Simulation summary

GaAl$_{3}$P$_{3}$Sb (P3m1, #156) by r2SCAN → enthalpy of formation -0.49 eV per atom
Hf$_{3}$MoSe$_{5}$Te$_{3}$ (P3m1, #156) by MS2 (remark: doubtful: it includes the strain energy of another functional's geometry) → enthalpy of formation -0.92 eV per atom
Ca$_{4}$PdZn (P4/mmm, #123) by MS2 (remark: doubtful: it includes the strain energy of another functional's geometry) → enthalpy of formation -0.24 eV per atom
BeCd2ZnS4 (R3m) by PBEsol → enthalpy of formation -0.71 eV per atom
AlZr (P4/nmm) by r2SCAN → enthalpy of formation -0.25 eV per atom [measured: AlZr (Cmcm): formation enthalpy = -85 kJ/mol]
Sr2CaNi3Si6 (C2/m) by MS-PBEl → enthalpy of formation -0.47 eV per atom
Ti$_{4}$InSnC$_{2}$ (P$\bar{6}$m2, #187) by r2SCAN → enthalpy of formation -0.84 eV per atom
YCuP2 (I-4m2) by HSE06 (remark: doubtful: it includes the strain energy of another functional's geometry) → enthalpy of formation -0.89 eV per atom
ScGa2 (P6/mmm) by RPA@r2SCAN (remark: doubtful: it includes the strain energy of another functional's geometry) → enthalpy of formation -0.57 eV per atom
W$_{8}$Pd (I4/mmm, #139) by PBEsol → enthalpy of formation 0.16 eV per atom
Sb$_{3}$Se$_{2}$ (R$\bar{3}$m, #166) by PET-OMAD-S (machine-learned potential) → enthalpy of formation -0.15 eV per atom
K$_{3}$Ag$_{3}$P$_{2}$ (R$\bar{3}$m, #166) by r2SCAN+D4 → enthalpy of formation -0.37 eV per atom
LaO (I$\bar{4}$3m, #217) by r2SCAN+D4 → enthalpy of formation -3.03 eV per atom
PtSb$_{2}$ (Fm$\bar{3}$m, #225) by PBEsol → enthalpy of formation -0.28 eV per atom [measured: PtSb2 (Pa-3): formation enthalpy = -159.6 kJ/mol (powder, high-temperature direct synthesis calorimetry)]
BaAu3Si (I4mm) by r2SCAN+SOC → enthalpy of formation -0.59 eV per atom
Pb$_{2}$ZnO$_{2}$BrCl (Cm, #8) by r2SCAN+rVV10 → enthalpy of formation -1.45 eV per atom
MgZn$_{2}$Ge$_{3}$As$_{6}$ (C2, #5) by r2SCAN+SOC → enthalpy of formation -0.23 eV per atom
K$_{2}$CdSiS$_{4}$ (C2, #5) by PET-OMAD-S+D3(BJ) (machine-learned potential) → enthalpy of formation -1.09 eV per atom
Ba$_{2}$SiTe$_{4}$ (P2$_{1}$/m, #11) by rSCAN (remark: doubtful: it includes the strain energy of another functional's geometry) → enthalpy of formation -1.26 eV per atom
Na$_{2}$Cu$_{2}$SnTe$_{4}$ (C2/m, #12) by r2SCAN → enthalpy of formation -0.48 eV per atom
MgAg$_{2}$GeS$_{4}$ (I$\bar{4}$2m, #121) by r2SCAN → enthalpy of formation -0.65 eV per atom
Zr2Pt2Se7Te (P3m1) by LDA (remark: doubtful: it includes the strain energy of another functional's geometry) → enthalpy of formation -0.85 eV per atom
YPdRhGe$_{2}$ (I$\bar{4}$m2, #119) by HSE06 → enthalpy of formation -0.98 eV per atom
Hf$_{2}$Ti$_{2}$CN$_{3}$ (Pmmm, #47) by PBEsol → enthalpy of formation -1.67 eV per atom
CdZn$_{3}$S$_{2}$Se$_{2}$ (Amm2, #38) by LDA → enthalpy of formation -0.71 eV per atom
Ta$_{2}$GeB (P6$_{3}$/mmc, #194) by N12 → enthalpy of formation -0.69 eV per atom
ScPd5P (P4/mmm) by PBEsol → enthalpy of formation -0.82 eV per atom
KVCl$_{6}$ (F$\bar{4}$3m, #216) by MS2 (remark: doubtful: it includes the strain energy of another functional's geometry) → enthalpy of formation -1.33 eV per atom
TiTa2Pt (Ama2) by PET-OMAD-S (machine-learned potential) → enthalpy of formation -0.53 eV per atom
NbPdCu$_{4}$ (F$\bar{4}$3m, #216) by MS1 → enthalpy of formation -0.13 eV per atom
Li2BiIO6 (Fm-3m) by PBEsol+D3(BJ) (remark: doubtful: it includes the strain energy of another functional's geometry) → enthalpy of formation -0.88 eV per atom
Ti$_{6}$ZrMoC$_{4}$ (R3m, #160) by r2SCAN → enthalpy of formation -0.69 eV per atom